At the r2SCAN level, GdZnPO [R-3m, rhombohedral] (remark: without scattering by spins) shows a κL along a at 300 K (BTE, r2SCAN) of 9.87 W/(m·K), a κph(300 K) parallel to b from the Peierls–Boltzmann equation at the r²SCAN level of 9.87 W/(m·K), a lattice thermal conductivity κL in the c direction at 300 K from the phonon BTE with the r2SCAN functional of 5.02 W/(m·K), an isotopically pure average lattice thermal conductivity at 300 K (r2SCAN, BTE) of 8.45 W/(m·K) and a largest eigenvalue of κ_lat (r2SCAN, phonon BTE, T = 300 K) of 9.87 W/(m·K).

According to r2SCAN, Mg2Hf3N4 [R-3m, rhombohedral] has a B0 of 165 GPa.

At the r2SCAN+rVV10 level, Hg2PoTe [P2/m, monoclinic] shows a B0 of 30 GPa.

According to r2SCAN's bands and phonons, by Fröhlich's formula, Sr2CaMoO6 [P21/c] has a Fröhlich coupling constant α of the more strongly coupled carrier of 10.4.

At the HSE06 level, AgScV2Te4 [P2_1/m, monoclinic] shows a theoretical Eg of 1.51 eV.

At the r2SCAN level, the (20-21) surface of Ti3N [P6_322, hexagonal] shows an E_vac − EF of 3.13 eV.

At the r2SCAN+rVV10 level, the (110) surface of AgInSnSe4 [I-4, tetragonal] shows a surface energy per unit area of 0.65 J m-2.

At the r2SCAN level, Pd5Ag3Au4 [P-4m2] shows a formation energy of -0.12 eV per atom.

At the r2SCAN level, the (101) surface of Li2PdSi [P4_2/mmc, tetragonal] shows a surface energy per unit area of 0.80 J m-2.

According to r2SCAN+U+rVV10, alpha-V2O5 [Pmmn] has a cell volume per atom of 12.3 Å^3/atom. Measurements on V2O5 (Pmmn) find a volume of 12.91 Å³/atom (diffraction).

At the r2SCAN, Reuss's bound at 300 K level, Ac3Au3As4 [I-43d, cubic] shows a bulk modulus in the Reuss approximation at T = 300 K from the r2SCAN meta-GGA of 72.7 GPa.

At the r2SCAN+rVV10 level, (C2H6)(CH4)(HCl)2(PCl2F) [P1] shows a modulus of rigidity (G) of 2 GPa and a Young's modulus of 6 GPa.

According to r2SCAN+rVV10, PtAl2V2Te7 [P-3m1, trigonal] has a cell volume per atom of 27.9 Å^3/atom.

At the r2SCAN level, CaGa2AlON3 [P3m1, trigonal] shows a formation energy of -1.46 eV per atom.

At the r2SCAN level, Co13Al11 [P4/mmm, tetragonal] shows a B0 of 184 GPa.

At the r2SCAN level, the (118) surface of Be4SiAs2Se3 [I-4m2, tetragonal] shows a surface energy per unit area of 0.82 J m-2.

At the r2SCAN level, V3N [R-3c, rhombohedral] shows a net magnetization of 0.00 μB per atom.

According to r2SCAN, K2GeH2 [P2_1/m, monoclinic] has a density of 2.14 g/cc, a formation energy with respect to competing phases of 16 meV atom⁻¹ and a cohesive energy (E_coh) of 2.29 eV per atom.

According to PBEsol, Rh4PbBi3 [P-6m2, hexagonal] has a net magnetization of 0.00 μB per atom.

According to r2SCAN, NaNiGa2Al4 [P4/mmm, tetragonal] has a density of 3.88 g/cc, a formation energy with respect to competing phases of 27 meV atom⁻¹, a cohesive energy (E_coh) of 3.51 eV per atom and a total density of states (TDOS) at EF of 0.29 per eV per atom.

According to r2SCAN+rVV10, Ta9RhSb2 [P-3c1] has a cell volume per atom of 17.8 Å^3/atom.

According to r2SCAN+rVV10, CaGeSe2 [Pm] has a modulus of rigidity (G) of 23 GPa and a Young's modulus of 59 GPa.

At the a learned potential, on a structure that the potential relaxed and DFT didn't level, W3Re4Ir [P-6m2, hexagonal] shows a volume of the MLFF-optimized structure without DFT optimization of 14.99 Å^3/atom, a MLIP formation energy (MLIP-relaxed structure, no DFT relaxation) of 0.067 eV per atom and a MLP-predicted formation energy with respect to competing phases for a structure relaxed by the MLP only, without DFT of 181 meV atom⁻¹.

According to r2SCAN+rVV10, In3Se4 [P-3m1, trigonal] has a B0 of 32 GPa.